{"formula": "Al2NP", "sg": "R3m", "xc": "DFT-r2SCAN", "cell length a [angstrom]": 3.458, "unit cell dimension c [angstrom]": 17.35, "density [g/cm^3]": 2.743, "mean nearest-neighbor separation [angstrom]": 2.025, "shortest interatomic contact [angstrom]": 1.896}
{"formula": "GaP", "case": "Ga-site W, 1 in every 16 substituted", "xc": "DFT-r2SCAN", "cell length a [angstrom]": 5.458, "average distance from the dopant site to its 4 nearest neighbors [angstrom]": 2.343, "change in cell volume per atom [%]": 0.383}
{"formula": "Hf2ZrSnSe8", "sg": "P3m1", "xc": "r²SCAN+D3(BJ)", "cell length a [angstrom]": 3.777, "unit cell dimension c [angstrom]": 24.85}
{"formula": "CaZnTeO5", "sg": "C2/c", "xc": "DFT-HSE06", "cell length a [angstrom]": 6.803, "lattice parameter b [angstrom]": 9.203, "unit cell dimension c [angstrom]": 7.454, "density [g/cm^3]": 4.950, "mean nearest-neighbor separation [angstrom]": 1.968, "cell angle beta (conventional cell) [deg]": 115.8}
{"formula": "Sc₆NbO₁₂", "sg": "No. 148", "xc": "DFT-r2SCAN", "cell length a [angstrom]": 9.282, "unit cell dimension c [angstrom]": 8.732}
{"formula": "SrCuO₂", "sg": "No. 63", "case": "Cu-site Si, 1 in every 8 substituted", "xc": "DFT-r2SCAN", "cell length a [angstrom]": 3.724, "lattice parameter b [angstrom]": 15.67, "unit cell dimension c [angstrom]": 3.962, "average distance from the dopant site to its 4 nearest neighbors [angstrom]": 1.635, "change in cell volume per atom [%]": 1.405}
{"formula": "Ti₂Ru₃Ni₂Al₃", "sg": "No. 99", "case": "Ni-site Pd (next to 4 Al, 4 Ni, 2 Ru and 4 Ti), 1 in every 8 substituted", "xc": "DFT-r2SCAN", "cell length a [angstrom]": 3.034, "unit cell dimension c [angstrom]": 14.55, "average distance from the dopant site to its 14 nearest neighbors [angstrom]": 2.790, "change in cell volume per atom [%]": 0.843}
{"formula": "ordered InTe₀.₅Se₀.₂₅S₀.₂₅", "sg": "No. 160", "case": "Te-site As (site 1 of 2), 1 in every 8 substituted", "xc": "r²SCAN+D3(BJ)", "cell length a [angstrom]": 4.148, "unit cell dimension c [angstrom]": 50.07, "average distance from the dopant site to its 3 nearest neighbors [angstrom]": 2.588, "change in cell volume per atom [%]": -1.929}
{"formula": "Sc₃Ni₂Cu₃", "sg": "No. 189", "xc": "DFT-r2SCAN", "cell length a [angstrom]": 6.472, "unit cell dimension c [angstrom]": 3.431, "density [g/cm^3]": 5.910, "mean nearest-neighbor separation [angstrom]": 2.584, "average nearest-neighbor distance around Ni (CN = 9) [angstrom]": 2.600}
{"formula": "Ag₆GeSO₈", "sg": "No. 141", "case": "Ag-site Au (5-fold site), 1 in every 12 substituted", "xc": "DFT-r2SCAN", "cell length a [angstrom]": 6.978, "unit cell dimension c [angstrom]": 18.38, "average distance from the dopant site to its 2 nearest neighbors [angstrom]": 2.036, "change in cell volume per atom [%]": 0.344}
{"formula": "Nb₂Te", "sg": "No. 129", "case": "Te-site S, 1 in every 8 substituted", "xc": "r²SCAN+D3(BJ)", "cell length a [angstrom]": 3.450, "unit cell dimension c [angstrom]": 10.62, "average distance from the dopant site to its 5 nearest neighbors [angstrom]": 2.553, "change in cell volume per atom [%]": -1.215}
{"formula": "Ta₂NbSbO₁₀", "sg": "No. 8", "case": "O-site N (site 2 of 8), doped with 10% nitrogen", "xc": "DFT-r2SCAN", "cell length a [angstrom]": 7.695, "lattice parameter b [angstrom]": 7.661, "unit cell dimension c [angstrom]": 6.984, "average distance from the dopant site to its 2 nearest neighbors [angstrom]": 2.002, "change in cell volume per atom [%]": -1.104}
{"formula": "Cu6InSi", "sg": "Pmm2", "xc": "DFT-r2SCAN", "cell length a [angstrom]": 4.165, "lattice parameter b [angstrom]": 5.415, "unit cell dimension c [angstrom]": 4.523}
{"formula": "Y₂SiI₂", "sg": "No. 166", "xc": "r²SCAN+D3(BJ)", "cell length a [angstrom]": 4.200, "unit cell dimension c [angstrom]": 31.73, "density [g/cm^3]": 4.723, "mean nearest-neighbor separation [angstrom]": 2.985, "average nearest-neighbor distance around Si (CN = 6) [angstrom]": 2.878}
{"formula": "InGa₄Al", "sg": "No. 12", "xc": "DFT-PBEsol", "cell length a [angstrom]": 6.863, "lattice parameter b [angstrom]": 4.807, "unit cell dimension c [angstrom]": 7.162, "density [g/cm^3]": 5.994, "mean nearest-neighbor separation [angstrom]": 2.685, "cell angle beta (conventional cell) [deg]": 99.38}
{"formula": "Sr₂CuO₂Cl", "sg": "No. 166", "xc": "DFT-r2SCAN", "cell length a [angstrom]": 4.011, "unit cell dimension c [angstrom]": 27.45}
{"formula": "Co₃Ga₂Ge₂", "sg": "No. 71", "case": "Co-site Rh (8-fold site), doped with 16.7% rhodium", "xc": "DFT-PBEsol", "cell length a [angstrom]": 3.935, "lattice parameter b [angstrom]": 4.063, "unit cell dimension c [angstrom]": 11.67, "average distance from the dopant site to its 8 nearest neighbors [angstrom]": 2.498, "change in cell volume per atom [%]": 3.936}
{"formula": "MgCd2Zn3Se6", "sg": "Cm", "case": "Ga substituting for Cd (site 2 of 2), 1 in 6", "xc": "DFT-r2SCAN", "cell length a [angstrom]": 15.45, "lattice parameter b [angstrom]": 4.122, "unit cell dimension c [angstrom]": 9.845, "average distance from the dopant site to its 4 nearest neighbors [angstrom]": 2.579, "change in cell volume per atom [%]": -0.136}
{"formula": "BiGaTeO₆", "sg": "No. 149", "xc": "DFT-r2SCAN", "cell length a [angstrom]": 5.163, "unit cell dimension c [angstrom]": 5.009, "expt.": "a = 5.107, c = 4.932 Å (single crystal)"}
{"formula": "GeTe₂", "sg": "No. 82", "case": "Ge-site Ga, 1 in every 10 substituted", "xc": "DFT-PBEsol", "cell length a [angstrom]": 5.749, "unit cell dimension c [angstrom]": 11.26, "average distance from the dopant site to its 4 nearest neighbors [angstrom]": 2.635, "change in cell volume per atom [%]": -1.265}
{"formula": "In₂GaTe₂Se", "sg": "No. 5", "case": "Se-site S, 1 in every 5 substituted", "xc": "DFT-r2SCAN", "cell length a [angstrom]": 7.364, "lattice parameter b [angstrom]": 12.65, "unit cell dimension c [angstrom]": 4.251, "average distance from the dopant site to its 6 nearest neighbors [angstrom]": 2.855, "change in cell volume per atom [%]": -0.595}
{"formula": "CaIn₂Bi₂", "sg": "No. 194", "case": "Ca-site Mg, 1 in every 6 substituted", "xc": "DFT-PBEsol", "cell length a [angstrom]": 4.577, "unit cell dimension c [angstrom]": 18.35, "average distance from the dopant site to its 6 nearest neighbors [angstrom]": 3.129, "change in cell volume per atom [%]": -0.789}
{"formula": "Nb₃S₄", "sg": "No. 164", "case": "Nb-site Zr (site 1 of 2), 1 in every 12 substituted", "xc": "r²SCAN+D3(BJ)", "cell length a [angstrom]": 3.294, "unit cell dimension c [angstrom]": 12.71, "average distance from the dopant site to its 6 nearest neighbors [angstrom]": 2.563, "change in cell volume per atom [%]": 0.864}
{"formula": "Ni₃Cu", "sg": "No. 12", "xc": "DFT-r2SCAN", "cell length a [angstrom]": 4.283, "lattice parameter b [angstrom]": 2.469, "unit cell dimension c [angstrom]": 8.224}